C9H7NO2 (P21): calculated and measured properties

Volume
- measured: 10.46 Å³/atom (294 K, diffraction)
- calculated, r²SCAN+rVV10: 9.27 Å³/atom